crystal, symmetry, measured, theory, calculated E_gap [eV]
In2Si3TeO12, "P2, #3", -, HSE06, 4.19
BONH2, "Cc, #9", -, HSE06, 7.75
Al2ZnSiAs4, "I-42m, #121", -, HSE06, 1.94
palladium beryllium silicide Pd4Be7Si, "R-3m, #166", -, r2SCAN, 0.00
zirconium tin oxide ZrSn2O6, "Cmmm, #65", -, HSE06, 3.32
ScCu2KB2S6, "P6_3/m, #176", -, HSE06, 2.66
Nb5SiSb2, "I4/mcm, #140", -, r2SCAN+rVV10, 0.00
rocksalt yttrium bismuthide, -, "band gap = 0 eV (metallic, no gap)", r2SCAN+rVV10, 0.00